First-principles data

Compound & Symmetry & Case & Theory & Remark & Result & measured \\
\hline
orthorhombic BaGa2Te4 & Fddd & - & r2SCAN+rVV10 & - & bulk modulus B0 28 GPa & - \\
Sc13N15 & P4/nmm & - & r2SCAN & - & volume per atom 11.9 Å^3/atom & - \\
orthorhombic LiGdSi2N4 & Pca21 & - & HSE06 & - & calculated electronic band gap 4.38 eV & - \\
antiperovskite La3SnC & - & (100) face & r2SCAN & - & surface energy 0.76 J/m2 & - \\
Bi2Zr2O7 & Fd-3m & - & HSEsol & - & net magnetization 0.00 μB/atom & - \\
OsSbS & Fdd2 & - & an optimally tuned hybrid with spin-orbit coupling & - & calculated electronic band gap 1.09 eV & OsSbS (P21/c): band gap = 1.2 eV (thermal gap, from data above 700 K, resistivity vs temperature) \\
trigonal MnFe2Co3 & P-3m1 & - & r2SCAN & - & mean energy for a set of vacant lattice sites 2.26 eV & - \\
orthorhombic LaNi2Zn5 & Immm & - & r2SCAN & - & net magnetization 0.00 μB/atom & - \\
trigonal Ti9C7Bi2 & P-3m1 & - & r2SCAN & - & bulk modulus B0 166 GPa & - \\
orthorhombic Li2SiTeSe2 & Cmc21 & - & an optimally tuned hybrid with spin-orbit coupling & - & calculated electronic band gap 3.35 eV & - \\
tetragonal V2Ga5 & P4/mbm & - & r2SCAN & - & largest site-resolved magnetic moment 1.74 μB; saturation magnetization 0.00 T; absolute DOS spin polarization at EF 0.00 %; energy of the lowest non-ferromagnetic order relative to the ferromagnetic state -125 meV per magnetic atom & - \\
rhombohedral Bi2S3 & R-3m & - & r2SCAN & - & density ρ 6.25 g/cc; energy above the convex hull of competing phases 26 meV per atom; cohesive energy 3.09 eV atom⁻¹ & Bi2S3 (Pnma): cohesive energy = 2.89 eV per atom (heats of formation); Bi2S3 (bismuthinite, Pnma): density = 6.781 g/cm³ (native mineral, specific gravity) \\
tetragonal Sc3HfZrCN4 & I4mm & - & r2SCAN & - & bulk modulus B0 230 GPa & - \\
Hf3GaPb2B3 & P321 & - & PBEsol & - & bulk modulus B0 122 GPa & - \\
hexagonal perovskite Ba3Fe2TeO9 & - & - & PBEsol & - & heat of formation -2.00 eV atom⁻¹ & - \\
trigonal NiZr7Te14 & P-3 & (0001) face, slab: large & r2SCAN & - & r²SCAN adsorption energy of F 0.05 eV & - \\
cubic Nb6SbTe & Pm-3 & - & r2SCAN & - & density ρ 9.14 g/cc; energy above the convex hull of competing phases 0 meV per atom; cohesive energy 5.71 eV atom⁻¹; density of states at the Fermi energy 0.41 per eV per atom & - \\
monoclinic La2AlRhO6 & P21/c & - & r2SCAN & - & bulk modulus B0 190 GPa & - \\
spinel CdAl2O4 & Fd-3m & - & a hybrid's calculation of manganese's light (HSE06 ΔSCF on r2SCAN+U's structure, scaled to measurement) & - & emission energy Eem of Mn²⁺ 2.4 eV & - \\
rhombohedral ScNbFeAl3 & R-3m & (10-11) face & r2SCAN & - & WF 3.84 eV & - \\
cubic Zr2SnN4 & Fd-3m & - & r2SCAN+rVV10 & - & heat of formation -1.21 eV atom⁻¹ & - \\
tetragonal Sc4Ni5Si & P4/m & - & r2SCAN & - & heat of formation -0.48 eV atom⁻¹ & - \\
tetragonal Cs2HfI4Cl2 & I4/mmm & - & r2SCAN+rVV10 & - & volume per atom 39.6 Å^3/atom & - \\
tetragonal CuCd2Zn4AlS8 & P-42m & - & r2SCAN & - & density ρ 4.20 g/cc; energy above the convex hull of competing phases 17 meV per atom & - \\
tetragonal Cs4MgAl3Si4 & P-42m & - & r2SCAN & - & bulk modulus B0 16 GPa & - \\
rhombohedral SrPbS2 & R-3m & - & HSE06 with spin-orbit coupling where it matters, at 300 K & - & valence-band DOS effective mass md* from HSE06 0.38 mₑ & - \\
rhombohedral BeB4ON4 & R3m & (11-20) face & r2SCAN & - & surface energy 2.32 J/m2 & - \\
monoclinic SnO2 & P21/c & - & r2SCAN+rVV10 & - & volume per atom 11.8 Å^3/atom & SnO2 (P42/mnm): volume = 11.91 Å³/atom (diffraction) \\
tetragonal La24AcAs23 & I4/mmm & - & r2SCAN+rVV10 & the magnetic order is undecided & net magnetization 0.06 μB/atom & - \\
monoclinic CaLaAgHgO4 & P2/m & Na replacing Ca & r2SCAN, against HSE06's band edges & - & dopant acceptor level above the VBM 0.09 eV; depth ΔE of the deepest defect level from the closer of Ec and Ev 0.09 eV & - \\
trigonal Pd3Cu & P-3m1 & - & r2SCAN & - & volume per atom 14.2 Å^3/atom & - \\
La4Ni3Ir & Pmm2 & - & r2SCAN & - & modulus of rigidity (G) 15 GPa; Young's modulus (Y) 42 GPa & - \\